LaFeF6 in R-3
functional: r²SCAN+U
lowest zone-centre optical mode frequency: 97 1/cm

Y2HfGeTe6 in C2/m
functional: r²SCAN+rVV10
lowest zone-centre optical mode frequency: -35 1/cm
ω_max(Γ) with LO–TO splitting: 193 1/cm

MgSb₂Se₂S₂ in P6₃mc
functional: r²SCAN+rVV10
lowest zone-centre optical mode frequency: 16 1/cm
ω_max(Γ) with LO–TO splitting: 324 1/cm
mean wavenumber of the polar vibrational modes: 82 1/cm

iron(II) aluminate (FeAl₂O₄) in I4₁/amd
functional: r²SCAN+U
lowest zone-centre optical mode frequency: 176 1/cm

Na14Cu7Ti5Sn2O28 in C2/m
functional: r²SCAN+U
lowest zone-centre optical mode frequency: 92 1/cm

CsCr3O8 in Pnma
functional: r²SCAN+U
lowest zone-centre optical mode frequency: -18 1/cm

nickel tantalate (NiTa₂O₆) in P321
functional: r²SCAN+U
lowest zone-centre optical mode frequency: 65 1/cm

Rb2AuAs in Cmcm
functional: r²SCAN+rVV10
lowest zone-centre optical mode frequency: 42 1/cm
ω_max(Γ) with LO–TO splitting: 222 1/cm

NaBiFeTaO₆ in R3
functional: r²SCAN+U
lowest zone-centre optical mode frequency: 96 1/cm

delafossite CuFeO2 in R-3m
functional: r²SCAN+U
lowest zone-centre optical mode frequency: 131 1/cm

Bi2FeGaO6 in Pc
functional: r²SCAN+U
lowest zone-centre optical mode frequency: 53 1/cm

HgZn2Te3 in Imm2
functional: lattice dynamics at Γ (perturbation theory in HSE06, with r²SCAN's k-mesh correction)
lowest zone-centre optical mode frequency: 34 1/cm
highest Γ-point phonon frequency without LO–TO splitting: 177 1/cm

La₂Gd₂Cu₂TiO₁₀ in P2₁/c
functional: r²SCAN+U
lowest zone-centre optical mode frequency: 43 1/cm

Nd₁₄Cu₂P₆S₇ in R3̄m
functional: r2SCAN
lowest zone-centre optical mode frequency: 12 1/cm
highest Γ-point phonon frequency without LO–TO splitting: 302 1/cm

Na2CuTiO4 in P-1
functional: r²SCAN+U
lowest zone-centre optical mode frequency: 127 1/cm

Ruddlesden-Popper dicalcium manganate in I4₁/acd
functional: r²SCAN+U
lowest zone-centre optical mode frequency: 73 1/cm

neodymium diselenide (NdSe₂) in P2₁/c
functional: r²SCAN+rVV10
lowest zone-centre optical mode frequency: 50 1/cm
ω_max(Γ) with LO–TO splitting: 209 1/cm

BeGaAsTe in R3m
functional: r²SCAN+rVV10
lowest zone-centre optical mode frequency: 65 1/cm
ω_max(Γ) with LO–TO splitting: 546 1/cm
largest principal static dielectric constant: 10.9

Ba₂CuO₃ in Immm
functional: r²SCAN+U
lowest zone-centre optical mode frequency: 89 1/cm

strontium metaborate (SrB₂O₄) in Pbcn
functional: r²SCAN+rVV10
lowest zone-centre optical mode frequency: 50 1/cm
ω_max(Γ) with LO–TO splitting: 1598 1/cm

Li₂ZnAl₂(CN₂)₅ in C222
functional: B3LYP
lowest zone-centre optical mode frequency: 30 1/cm
ω_max(Γ) with LO–TO splitting: 2313 1/cm

BiAsO₃ in P2₁/c
functional: r²SCAN+D4
lowest zone-centre optical mode frequency: 38 1/cm
ω_max(Γ) with LO–TO splitting: 754 1/cm
lowest principal static relative permittivity: 10.59

Al₇O₃(PO₄)₅ in C2
functional: r2SCAN
lowest zone-centre optical mode frequency: 41 1/cm

MnTiO₄ in Pmc2₁
functional: r²SCAN+U
lowest zone-centre optical mode frequency: 50 1/cm

NaGdFe2Ti4O12 in P42mc
functional: r²SCAN+U
lowest zone-centre optical mode frequency: 71 1/cm

FeAlF₅ in Immm
functional: r²SCAN+U
lowest zone-centre optical mode frequency: 26 1/cm

AlCrO₂(OH)₂ in Pm
functional: r²SCAN+U
lowest zone-centre optical mode frequency: 254 1/cm

Bi2Se3 in R-3m
functional: lattice dynamics at Γ (perturbation theory in HSE06+D3, with r²SCAN's k-mesh correction)
lowest zone-centre optical mode frequency: 44 1/cm
highest Γ-point phonon frequency without LO–TO splitting: 192 1/cm
experiment: highest zone-centre phonon 173 cm⁻¹ (Raman)

PrRuO₄ in P2₁/c
functional: r²SCAN+U
lowest zone-centre optical mode frequency: 47 1/cm

Li2VHO2 in P-3m1
functional: r2SCAN
lowest zone-centre optical mode frequency: 198 1/cm

Sr₂Ru₂O₇ in Cmc2₁
functional: r2SCAN
lowest zone-centre optical mode frequency: 39 1/cm

TiV₂O₆ in P4₂/mnm
functional: r²SCAN+U
lowest zone-centre optical mode frequency: -170 1/cm